Sc2Rh5ZnB2 [P4/mbm, tetragonal] was studied in isotropic Eliashberg theory in r²SCAN, where its r2SCAN superconducting transition temperature from isotropic Eliashberg theory including any spin-orbit correction equals 0.0 K.
Within r²SCAN, HgZn3Te4 [Pmn21, orthorhombic] is found to have a B0 of 47 GPa.
Within r²SCAN, Sr6CdZr(BO3)6 [R-3, rhombohedral] is found to have a r2SCAN Boltzmann-transport lattice thermal conductivity κl along the best-conducting direction at 300 K of 1.62 W m⁻¹ K⁻¹.
Within r²SCAN+D4, GeTe2 [P63/mmc, hexagonal] is found to have a current spin polarization P (majority minus minority) of 0.00 %, a square root of the Fermi-surface average of v_F² of 6.00 10⁵ m/s, a plasma frequency for light polarized along a of 4.84 eV, an ωp (E ∥ b) of 4.84 eV, an ωp (E ∥ c) of 1.62 eV and a min. plasma freq. over all directions of 1.62 eV.
Ti2VMo2 [R-3m, rhombohedral] was studied in r²SCAN, where its B0 equals 170 GPa.
Within r²SCAN+U, 4H-BaMnO3 [P63/mmc] is found to have a calculated smallest direct gap of 2.22 eV.
Within PBE0, SrHf(BO3)2 [R-3, rhombohedral] is found to have a total magnetic moment per atom of 0.00 μ_B/atom.
InGaSe3 [P61, hexagonal] was studied in r²SCAN+rVV10, where its density equals 5.27 g/cc, its ΔE vs. competing phases equals -10 meV per atom and its cohesive energy equals 3.45 eV per atom.
Within r²SCAN, Th2Cu7Ga3 [P2/m, monoclinic] is found to have a total magnetic moment per atom of 0.00 μ_B/atom.
Within HSE06, on the structure from r²SCANh, BaZr5O11 [P21/c, monoclinic] is found to have a HSE06 electronic dielectric constant of 3.82.
CrAl3 [Pm-3m, cubic] (element: Al) was studied in r²SCAN, where its mean screening shift of the Al 2p3/2 core level equals 0.18 eV.
HfZr2Co9(10-11) [R-3m, rhombohedral] was studied in r²SCAN, where its γ_surf equals 2.28 J m-2.
Measurements on La2O(CN2)2 (C2/c) find a volume of 13.86 Å³/atom (diffraction). Within r²SCAN+rVV10, La2O(CN2)2 [C2/c, monoclinic] is found to have an average volume per atom of 13.7 Å3/atom.
Experimentally, B2O3 (amorphous) has a thermal conductivity of 0.58 W/(m K) (300 K) and a thermal conductivity of 0.52 W/(m K) (298 K, hot-wire). B2O3-I (temperature: 300) was studied in Boltzmann equation in PET-MAD, on a structure that the potential relaxed and DFT didn't, where its relative weight of the Wigner coherence term in κ_lat at 300 K (BTE with an ML interatomic potential) equals 5.05 %, its 4ph share of the total scattering rate of heat-carrying phonons at 300 K (phonon BTE with an ML potential) equals 11.5 %, its MFP below which phonons contribute 50% of κ_lat at 300 K (ML potential, BTE) equals 12.3 nm, its κ_lat (a axis, 300 K, MLIP-BTE) equals 9.77 W m⁻¹ K⁻¹, its κL along b at 300 K (BTE, MLIP) equals 9.77 W m⁻¹ K⁻¹ and its MLIP-based BTE lattice thermal conductivity along c at 300 K equals 4.75 W m⁻¹ K⁻¹.
FeSb3O7 [P21] was studied in r²SCAN, where its total magnetic moment per atom equals 0.00 μ_B/atom.
Within r²SCAN+rVV10, from the Fermi surface, rock-salt YP is found to have a mean plasma frequency of 1.81 eV.
Within r²SCAN, Y2ZrO5 [P21/c, monoclinic] (remark: without LO-TO splitting) is found to have a highest phonon wavenumber at q = 0 (without LO–TO splitting) of 742 cm^-1.
Within r²SCAN, BaPt2In5 [Immm, orthorhombic] is found to have a B0 of 68 GPa.
SrHgPb [P63mc, hexagonal] was studied in r²SCAN+rVV10, where its formation enthalpy equals -0.60 eV per atom.
V2AlB6 [P6/mmm, hexagonal] was studied in r²SCAN, from the optical spectrum, where its Drude plasma energy ħω_p equals 3.48 eV.
Within r²SCAN, Mg2InPN4 [Pmn21] is found to have a largest squared coupling factor of the longitudinal thickness mode of 5.6 %, a d33,max of 6.1 pC/N, a maximum longitudinal piezoelectric stress coefficient of 1.23 C m⁻², a highest e31,f of a substrate-clamped film of 1.02 C m⁻², a largest g33 over all crystal orientations of 61.5 mV m/N and a maximum energy harvesting figure of merit e31,f²/ε of 11.1 GPa.
half-Heusler CaAuBi was studied in the bands' velocities (r²SCAN, with PBEsol's spin-orbit correction), where its ħω_p (r2SCAN, incl. any SOC correction) equals 1.54 eV.
Within r²SCAN, B2 CaCd [Pm-3m, cubic] is found to have a modulus of elasticity in shear of 22 GPa and a modulus of elasticity of 54 GPa.
Ba2SnSe3F2 [Pnma, orthorhombic] was studied in r²SCAN, where its B0 equals 40 GPa.
ZnGeAsP [I212121, orthorhombic] (temperature: 300, mass of: Zn, mass: 9.0) was studied in Boltzmann equation in r²SCAN, with Zn's mass set to 9, where its κl,avg (300 K, BTE, r2SCAN, mass of one element modified) equals 32.06 W m⁻¹ K⁻¹, its maximum directional κL at 300 K from the r2SCAN phonon Boltzmann transport equation with one element's mass modified equals 33.38 W m⁻¹ K⁻¹, its minimum over directions of the lattice thermal conductivity κl at 300 K from r2SCAN Boltzmann transport with mass substitution on one element equals 30.71 W m⁻¹ K⁻¹, its lattice thermal conductivity anisotropy κ_max/κ_min at 300 K with one element's mass changed (BTE, r2SCAN) equals 1.09, its r2SCAN BTE isotope-pure κph at T = 300 K, averaged over directions, with one element assigned a different mass equals 34.64 W m⁻¹ K⁻¹ and its r²SCAN BTE mode-averaged phonon linewidth normalized by frequency at 300 K with mass substitution on one element equals 0.40 %.
ScVO3 [Ibca] (temperature: 300) was studied in Boltzmann equation in r²SCAN+U (remark: without scattering by spins), where its average κ_lat (r2SCAN+U, 300 K) equals 16.15 W m⁻¹ K⁻¹, its lowest directional κL at 300 K (r2SCAN+U, phonon BTE) equals 14.98 W m⁻¹ K⁻¹ and its lattice thermal conductivity anisotropy κ_max/κ_min at 300 K (r2SCAN+U, BTE) equals 1.12.
Bi3SeS3 [P21/m, monoclinic] was studied in r²SCAN+rVV10, where its modulus of elasticity in shear equals 15 GPa and its modulus of elasticity equals 40 GPa.
Sc4TeS2(001) [Cmcm, orthorhombic] was studied in r²SCAN+rVV10, where its γ_surf equals 1.08 J m-2.
Within r²SCAN+rVV10, Bi4MgS7(001) [Cm, monoclinic] is found to have a γ_surf of 0.28 J m-2.
hexagonal La(OH)3(10-11) was studied in r²SCAN, where its γ_surf equals 0.47 J m-2.
Within r²SCAN, ReAlGe [P4/nmm, tetragonal] is found to have a density of 11.01 g/cc and a ΔE vs. competing phases of 33 meV per atom.
Tc3Al2 [P4/nmm] was studied in r²SCAN, where its average volume per atom equals 13.9 Å3/atom.